formula  space group  system  theory  theoretical band gap [eV]  expt.
InGaAl2N4  I-42m  +6.75% shear strain between [100] and [001]  HSE06@PBE  2.79  -
ordered BaZr$_{0.5}$Ti$_{0.5}$O$_{3}$  P4/mmm, no. 123  uniaxial strain ε = +2% along [110]  LAK  2.77  unstrained BaZr0.5Ti0.5O3 (alloy, Pm-3m): band gap = 3.3 eV (diffuse reflectance)
PbGe$_{2}$SnTe$_{5}$  P3m1, no. 156  P = 0.5 GPa  DFT-LDA  0.00  -
ordered Ge$_{0.25}$Si$_{0.75}$  Fmm2, no. 42  constrained to the SnSi$_{3}$ lattice  DFT (PBEsol)  0.00  -
MoS$_{2}$ (molybdenum disulphide)  -  two-dimensional structure, uniaxial strain ε$_{xx}$ = -0.5%, x ∥ shortest lattice vector  PBE0@PBE  2.86  -
pyrite-type SnO2  Pa-3  -2% biaxial strain in the (111) plane  PBE0@PBE  2.95  unstrained SnO2 (P42/mnm): band gap = 3.5 eV (approximate)
Cs$_{2}$CdSe$_{2}$O$_{6}$  R$\bar{3}$m, no. 166  +1.5% biaxial (10$\bar{1}$0) strain at constant perpendicular cell length  HSE06@PBE  5.44  -
Mo-Ni-Al compound MoNi$_{2}$Al  Fm$\bar{3}$m, no. 225  -  DFT-LDA  0.00  -
Li-Ru-Pb compound LiRuPb$_{2}$  Fm$\bar{3}$m, no. 225  -  DFT (PBEsol)  0.00  -
GaBNP  P$\bar{6}$m2, no. 187  (0001)-plane biaxial strain: -0.5%  DFT-LDA  0.73  -
gadolinium copper indium oxide GdCuInO$_{4}$  I4mm, no. 107  P = 6 GPa  LAK  0.00  -
Sr2GaNbO6  P4/mmm  +1.2% shear strain between [100] and [001]  PW91  0.71  unstrained Sr2GaNbO6 (I4/m): band gap = 3.8 eV (powder, diffuse reflectance)
indium gallium arsenide InGa$_{2}$As$_{3}$  I$\bar{4}$m2, no. 119  (001)-plane biaxial strain: +0.8%  PBE+SOC  0.00  -
W2MoN3  Imm2  -1.2% biaxial strain in the (001) plane  r2SCAN meta-GGA  0.00  -
Sc$_{2}$GeTiO$_{7}$  Cm, no. 8  constrained to the Sc$_{2}$GeSiO$_{7}$ lattice  DFT (PBE)  4.25  -
barium tin lead oxide Ba$_{2}$SnPbO$_{6}$  P4/mmm, no. 123  P = 4 GPa  r2SCAN meta-GGA  0.00  -
W2Te3S  -  sheet, +1.5% biaxial strain in its plane  r2SCAN meta-GGA  1.23  -
half-Heusler TiNiSi  -  -  DFT-LDA  0.81  -
RbOH (rubidium hydroxide)  P2$_{1}$/m, no. 11  +1.5% biaxial (010) strain at constant perpendicular cell length  HSE06 hybrid DFT  4.87  -
zirconium tantalum niobium nitride ZrTaNb$_{4}$N$_{6}$  P3m1, no. 156  (0001)-plane biaxial strain: +1.5%  DFT (PBE)  0.00  -
yttrium cadmium selenide Y$_{2}$CdSe$_{4}$  P$\bar{6}$m2, no. 187  -  DFT (PBE)  1.17  -
InBr (indium(I) bromide)  Cmcm, no. 63  P = 3 GPa  HSE06@PBE  0.82  InBr (Cmcm): band gap = 2.13 eV (an indirect exciton gap, at 2 K, by wavelength-modulated absorption, on a single crystal)
ordered Ga$_{0.5}$Al$_{0.5}$N  I$\bar{4}$2d, no. 122  -  SCAN  3.50  -
ordered Hf$_{0.8}$Zr$_{0.2}$C  I4/mmm, no. 139  -  r2SCAN meta-GGA  0.00  -
rock-salt CaO  Fm-3m  at 3 GPa  DFT (PBE)  3.66  CaO (Fm-3m) at ambient pressure: band gap = 7.0 eV
ordered AlP$_{0.5}$As$_{0.5}$  R3m, no. 160  (0001)-plane biaxial strain: +3.6%  PBE0  2.66  -
Sn$_{6}$SiC$_{5}$  Cm, no. 8  -  DFT-LDA  0.00  -
Hf2Ti3N5  R-3m  -1.5% uniaxial strain along [0001]  DFT (PBE)  0.00  -
rock-salt magnesium sulphide  -  P = 5 GPa  r²SCAN+D3(BJ)-ATM  3.60  -
stishovite (SiO2)  P42/mnm  -3.6% uniaxial strain along [110], other dimensions held  HSE06@PBE  7.98  unstrained SiO2 (P42/mnm): optical gap = 8.75 eV (single crystal, 290 K, optical absorption threshold)
nickel gallium silicide Ni$_{6}$GaSi$_{2}$  P$\bar{6}$2m, no. 189  -  WC  0.00  -
Fe$_{2}$SbTe  P$\bar{6}$m2, no. 187  -  HSE06 hybrid DFT  0.00  -